Calculated properties

Calculations on In₂MnFeO₆ [R3, #146] (keeping the Bi₂MnFeO₆ lattice) with PBE yield a net magnetization of 0.75 Bohr magnetons per atom.
As measured, unstrained AlAsO4 (P3121) has a = 5.022, c = 11.215 Å (173 K, diffraction) and a density of 3.25 g/cm³. Calculations on AlAsO₄ [P3₁21, #152] (uniaxial strain ε = +0.8% along [0001]) with PBE yield a cell parameter a of 5.129 angstrom, a c lattice constant of 11.58 angstrom, a calculated density of 3.133 g/cm³, an average nearest-neighbor distance of 1.725 angstrom, a shortest As–neighbor distance in the first coordination shell of 1.714 angstrom and a maximum first-shell As–neighbour separation r_max of 1.718 angstrom.
With MACE-MPA-0 (machine-learned potential), we obtain for CsRbPdHgI₆ [P4/nmm, #129] an average volume per atom of 45.6 Å³/atom.
With PBE, we obtain for BaClI [F4̄3m, #216] (keeping the SrClI lattice) a c11 of 60.04 GPa, a c12 of 29.95 GPa and a c44 of -0.25 GPa.
In the lab, unstrained MgTe (P63mc) shows a volume of 32.42 Å³/atom (diffraction). Calculations on B8 MgTe (ε_biax = -1% in the (101̄0) plane) with PBEsol yield an average volume per atom of 25.5 Å³/atom.
Calculations on SnSi2Ge3 [I-4m2] (-0.75% biaxial strain in the (001) plane) with PBE yield an energy relative to the unstrained structure of 1.042 meV/atom and an average in-plane stress (σ_xx + σ_yy)/2 (tensile > 0) of -0.919 GPa.
In the lab, Co (Fm-3m) shows a density of 8.7 g/cm³ (β, 293 K). With PBEsol, we obtain for fcc Co (remark: doubtful) a calculated density of 9.400 g/cm³.
In the lab, LaScO3 (Pnma) shows a = 5.794, b = 8.095, c = 5.678 Å (295 K, on the paper's own axes). In the lab, unstrained LaScO3 (perovskite, Pnma) shows a density of 5.786 g/cm³ (from unit-cell volume). With PBEsol, we obtain for orthorhombic LaScO₃ (uniaxial strain ε = +1.5% along [100]) a cell parameter a of 5.850 angstrom, a lattice parameter b of 8.009 angstrom, a c lattice constant of 5.611 angstrom, a calculated density of 5.857 g/cm³, an average nearest-neighbor distance of 2.147 angstrom and a shortest O–neighbor distance in the first coordination shell of 2.091 angstrom.
With PET-MAD-S 1.6+D3(BJ) (machine-learned potential), we obtain for ordered SnS₁.₂₅Se₀.₇₅ [P3m1, #156] a bulk elastic modulus of 38 GPa.
When Pd (Fm-3m) is measured, the volume is 14.71 Å³/atom (diffraction). With revPBE, we obtain for Pd [Fm-3m] an average volume per atom of 15.6 Å³/atom.
Calculations on MgCdGa₄O₈ [F4̄3m, #216] (ε_biax = +2% in the (001) plane) with SevenNet-0+D3(BJ) (machine-learned potential) yield an average volume per atom of 11.3 Å³/atom.
With SevenNet-0 (machine-learned potential), we obtain for AgLiBeS₂ [I4̄m2, #119] a formation enthalpy of -0.56 eV per atom.